Computed values

Formula	Symmetry	Case	Functional	Remark	Volume per atom [Å³/atom]	experiment
Co<sub>0.25</sub>Ru<sub>0.75</sub>	P6<sub>3</sub>/mmc, no. 194	random solid solution	DFT (r2SCAN)	-	13	-
monoclinic SnHgCu<sub>2</sub>Se<sub>2</sub>S<sub>2</sub>	C2, no. 5	-	DFT (r2SCAN)	-	23	-
triclinic C<sub>20</sub>H<sub>28</sub>N<sub>8</sub>Na<sub>2</sub>NiO<sub>6</sub>	P-1, no. 2	-	r2SCAN+rVV10	-	10	-
Ba<sub>0.5</sub>Sr<sub>0.5</sub>NbO<sub>3</sub>	Pm-3m, no. 221	random solid solution	DFT (r2SCAN)	-	13	-
Bi<sub>0.75</sub>Gd<sub>1.25</sub>Sn<sub>2</sub>O<sub>7</sub>	Fd-3m, no. 227	random solid solution	DFT (r2SCAN)	The cell didn't keep the structure that is given, since the atoms of one kind of site moved 0.17 Å together, so its values are those of a distorted form	13	-
Sc0.625Y0.375AlO3	Pnma	random alloy	DFT (r2SCAN)	-	10	-
tetradymite (Bi<sub>2</sub>Te<sub>2</sub>S)	-	-	r2SCAN+rVV10	-	32	volume = 32.48 Å³/atom (diffraction)
Fe<sub>0.25</sub>Ga<sub>0.75</sub>N	F-43m, no. 216	random solid solution	DFT (r2SCAN)	-	11	-
tetragonal HfNb<sub>2</sub>Te<sub>2</sub> (hafnium niobium telluride)	I4/mmm, no. 139	-	r2SCAN+rVV10	-	23	-
Hf<sub>1.5</sub>Nb<sub>1.5</sub>Si<sub>2</sub>	P4/mbm, no. 127	random solid solution	DFT (r2SCAN)	-	17	-
Ti1.5Ta1.5AlC2	P63/mmc	random alloy	DFT (r2SCAN)	-	13	-
monoclinic tungsten diarsenide	C2/m, no. 12	-	DFT (r2SCAN)	-	17	-
trigonal Sc<sub>3</sub>SeBr<sub>7</sub>	P3m1, no. 156	-	r2SCAN+rVV10	-	29	-
triclinic VZnSF<sub>5</sub>	P-1, no. 2	-	DFT (r2SCAN)	-	20	-
Sn<sub>0.756</sub>Ge<sub>0.244</sub>	Fd-3m, no. 227	random solid solution	DFT (r2SCAN)	-	32	-
monoclinic Mg<sub>3</sub>FeCl<sub>8</sub> (magnesium iron chloride)	C2/m, no. 12	-	r2SCAN+U+rVV10	-	22	-